Computed values

| Formula | Symmetry | System | experiment | Theory | Result |
|---|---|---|---|---|---|
| germanium disulfide | P4_2/nmc | - | a = 3.469, c = 10.975 Å (powder, Rietveld refinement); GeS2 (phase not stated): density 3.01 g/cm³ | r2SCAN+D3(BJ) | lattice parameter a 3.472 Å; c lattice constant 11.00 Å; density ρ 3.424 g/cm³; average nearest-neighbour interatomic distance 2.233 Å; S–neighbour distance averaged over the 2 closest atoms 2.233 Å |
| GdLuCu2Si2 (gadolinium lutetium copper silicide) | P-3m1 | superlattice with a 1 + 1 repeat | - | DFT (PBEsol) | density ρ 8.084 g/cm³; average nearest-neighbour interatomic distance 2.565 Å; lattice parameter a 4.093 Å; c lattice constant 7.296 Å; Gd–neighbour distance averaged over the 12 closest atoms 3.043 Å; Lu–neighbour distance averaged over the 12 closest atoms 2.929 Å |
| yttrium indium oxide | P6_3/mmc | - | - | DFT (PBEsol) | ΔEf -2.61 eV/atom |
| Sr2Ag2AsBi | P3m1 | - | - | OFR2 | ΔEf -0.73 eV/atom |
| ordered NaSr0.5Ca0.5Sb | P-4m2 | superlattice with a 2 + 2 repeat | - | DFT (PBEsol) | atomic volume 34.3 Å^3/atom |
| Mg2PdCu3 | R-3m | - | - | vdW-DF2 | electronic density of states near the Fermi level (within about 0.4 eV) 0.320 states/eV per atom |
| Fe6ScAlN (iron scandium aluminum nitride) | P4mm | superlattice with a 1 + 1 repeat | - | DFT (PBEsol) | magnetic moment per atom 0.98 Bohr magnetons per atom |
| intermetallic CaCuAuSn2 | P2/m | superlattice with a 1 + 1 repeat | - | HSE12s | atomic volume 23.2 Å^3/atom |
| Nb5RuSiGe | Pmm2 | superlattice with a 1 + 1 repeat | - | DFT (PBEsol) | bulk elastic modulus 210 GPa |
| La2Ir3NiAs2P2 | P-4m2 | 1 + 1 superlattice | - | r2SCAN meta-GGA | ΔEf -0.97 eV/atom |
| YIrAs (yttrium iridium arsenide) | I4_1md | - | - | r2SCAN meta-GGA | calculated E_gap 0.00 eV |
| intermetallic TaCo2 | Fd-3m | - | - | r2SCAN meta-GGA | electronic density of states near the Fermi level (within about 0.4 eV) 1.008 states/eV per atom; DOS spin polarization near EF 4.51 %; largest local magnetic moment (spin contribution) 1.460 Bohr magnetons |
| NaLiPbGeCl6 | R3 | - | - | GAM | atomic volume 28.9 Å^3/atom |
| ordered PdAl0.5Ga0.5 | P4/mmm | superlattice with a 3 + 3 repeat | - | DFT (PBEsol) | ΔEf -0.75 eV/atom |
| intermetallic VRh | Cmmm | - | - | MS1 | electronic density of states near the Fermi level (within about 0.4 eV) 0.683 states/eV per atom |
| ScTi3P2 (scandium titanium phosphide) | I4mm | - | - | r2SCAN meta-GGA | calculated E_gap 0.00 eV |